First-principles data

Formula, Symmetry, Case, Theory, Remark, Largest spin moment on one atom [μB], expt.
Mn2PBr, Cm, -2% uniaxial strain along [100], HSEsol, -, 4.158, -
nickel chromate, Cmcm, under uniaxial strain of -1% in the [100] direction, DFT-PBE, -, 1.483, -
manganese selenide, P6₃/mmc, -, RPBE, -, 3.964, -
Ba₃Re₂NiO₉, P6₃/mmc, -, DFT-r2SCAN, -, 1.730, -
Rb₂Ni₃PbF₁₂, R-3m, -, PBE+U, -, 1.840, -
TiRu₂NbO₈, Cmmm, -, HSEsol, "doubtful: differences from other cells or methods may come from unequal k-meshes, smearings or other settings", 0.944, -
hexagonal perovskite rubidium nickel chloride, -, -, DFT-HSE06, -, 1.625, "ordered moment = 1.3 μB (for Ni, at a low temperature, by neutron scattering)"
Li5Mn3Si2O10, P1, -, PBE+U, -, 4.560, -